DFT results

We ran r2SCAN-L on AsGa₂In₂N₃ (Pmm2, no. 25) (+3.6% biaxial strain in (010), no Poisson relaxation) and found that its D(E) averaged from about 0.2 eV below to about 0.2 eV above EF is 0.110 states/eV per atom.
We ran HISS+SOC on platinous sulfide (P4₂/m, no. 84) (+1.5% biaxial strain in (001), no Poisson relaxation) and found that its theoretical band-gap energy is 1.84 eV. Measurements on unstrained PtS (P42/mmc) find an optical gap of 1.4 eV (at an unstated temperature, by diffuse reflectance).
When ordered PbGe₀.₆Si₀.₄ (R3m, no. 160) is calculated with SevenNet-0 (machine-learned potential), the formation energy per atom is 0.24 eV atom⁻¹.
When ordered Cd₀.₆Zn₀.₄Te (R3m, no. 160) (+3% axial strain along [112̄0] at fixed cross-section) is calculated with DFT (PBEsol) (remark: without LO-TO splitting), the highest optical phonon frequency at Γ is 181 1/cm.